* Zr5WZn2 (I4/mmm), on the lattice of Ti5WZn2: PET-OMAD-S (machine-learned potential) shear modulus (VRH average) 39.04 GPa, polycrystalline Young's modulus (Hill) 110.8 GPa, elastic modulus C11 353.3 GPa, elastic modulus C12 172.4 GPa, elastic modulus C13 210.3 GPa, elastic modulus C33 226.7 GPa
* C6H2Cl2O4 (P21/c): DFT (r2SCAN) orientationally averaged effective hole mass (harmonic average) 2.900 m_e
* orthorhombic MnGeO2 (Cmc21), +2% biaxial strain in the (010) plane: LDA+U total magnetic moment per atom 0.00 Bohr magnetons per atom
* fcc Ti: DFT (r2SCAN) mean atomic volume 17.4 Å^3/atom [lab value: Ti (P63/mmc): volume 17.66 Å³/atom (diffraction)]
* monoclinic Zn2CaCs2S4 (C2/m), +2% uniaxial strain along [010]: hybrid DFT (HSE06) electron band mass 0.30 m_e
* tetragonal Ta2ZnTiLa2O2 (P-4m2): hybrid DFT (HSE06) (remark: doubtful: the cell is unstable against strain in DFT) elastic modulus C11 58.91 GPa, elastic modulus C12 99.55 GPa, elastic modulus C13 53.15 GPa, elastic modulus C33 88.98 GPa, elastic modulus C44 20.70 GPa
* triclinic C20H10N2 (P-1): DFT-LDA orientationally averaged effective hole mass (harmonic average) 3.036 m_e
* ZrC12 (Fm-3m), on the lattice of ZrB12: DFT (PBEsol) DOS within ~0.4 eV of EF 0.507 states/eV per atom
* orthorhombic FeAl5V2 (Cmmm): DFT (PBEsol) unit-cell parameter a 5.318 Å, unit-cell parameter b 8.004 Å, c lattice constant 5.321 Å, mass density 4.291 g/cm^3, mean distance to the closest neighbouring atom 2.631 Å, distance from aluminum to the closest atom in its first coordination shell 2.603 Å
* triclinic HgZn5Te6 (P1): GLLB-SC computed lowest direct band-gap energy E_dir 0.382 eV
* cubic RhThAs (F-43m): DFT (PBEsol) mean atomic volume 22.3 Å^3/atom
* tetragonal PbLaO2Br (I4mm): TASK electron band mass 0.53 m_e
* orthorhombic AlKTe2 (Immm): AM05 computed band-gap energy 1.36 eV
* Mg2ScSbO6 (R3): hybrid DFT (HSE06) computed lowest direct band-gap energy E_dir 5.805 eV
* tetragonal Pt2CoW (P4/mmm): DFT (PBEsol) (remark: not the ground state) total magnetic moment per atom 0.18 Bohr magnetons per atom
* NbSe2Cl2, sheet, +2% uniaxial strain in its plane, at right angles to a shortest lattice vector: HLE17 electron band mass 1.49 m_e
* orthorhombic NiLaO3 (Imma): LAK (remark: doubtful: it includes the strain energy of another functional's geometry) total energy with respect to the R-3c structure 0.19 meV/atom
* CaCo3CuB (P6/mmm): SevenNet-0 (machine-learned potential) E_f -0.17 eV atom⁻¹
* MnCo3Pd (Imm2): DFT (r2SCAN) DOS within ~0.2 eV of EF 0.776 states/eV per atom, DOS spin polarization near EF -59.10 %, largest local spin magnetic moment μ_spin 3.248 Bohr magnetons
* LaAuSeSO8 (P3m1): DFT (r2SCAN) (remark: doubtful) orientationally averaged effective hole mass (harmonic average) 5.694 m_e
* triclinic In2Si4O11 (P-1): MACE-MPA-0+D3(BJ) (machine-learned potential) lowest zone-centre optic mode frequency (negative when imaginary) -229.0 1/cm
* palmierite-type Nb2Ba3O8, at 3 GPa: DFT (r2SCAN) mean atomic volume 16.7 Å^3/atom [lab value: Nb2Ba3O8 (R-3m) at ambient pressure: volume 17.29 Å³/atom (diffraction)]
* cubic Bi3Ga4N (Pm-3m): BEEF-vdW compression modulus 44 GPa
* Mg2Sc2Pd3Pt9 (Cm), Cm order with 42% unlike pairs: PET-OMAD-S (machine-learned potential) compression modulus 198 GPa
* tetragonal GaCo2Nb2P (I-42d): MACE-MPA-0 (machine-learned potential) shear modulus (VRH average) 51.95 GPa, polycrystalline Young's modulus (Hill) 141.2 GPa, elastic modulus C11 254.0 GPa, elastic modulus C12 116.3 GPa, elastic modulus C13 130.6 GPa, elastic modulus C33 238.4 GPa
* C3H9Br2IS (C2/c): hybrid DFT (HSE06) longest H–neighbour distance in the first coordination sphere 1.090 Å
* rhombohedral Sn2Ge2Pb3 (R3m): WC (remark: doubtful: it includes the strain energy of another functional's geometry) E_f 0.22 eV atom⁻¹
* trigonal ordered Ba0.5Ca0.5HgAs (P-3m1): DFT-LDA computed band-gap energy 0.00 eV
* tetragonal RuPrNaH6 (P4/nmm): DFT (r2SCAN) power reflection coefficient at 589 nm 17.09 %, 589 nm refractive index 2.403, k (589 nm) 0.108, 193 nm refractive index 1.864, k (193 nm) 1.335
* SrMg6Al2 (P4/mmm): hybrid DFT (HSE06) (remark: doubtful) DOS within ~0.2 eV of EF 0.309 states/eV per atom
* trigonal Cd5BeS4Te2 (P3m1): BEEF-vdW compression modulus 46 GPa
* tetragonal NbSrPO2 (P4/mmm): WC computed band-gap energy 0.00 eV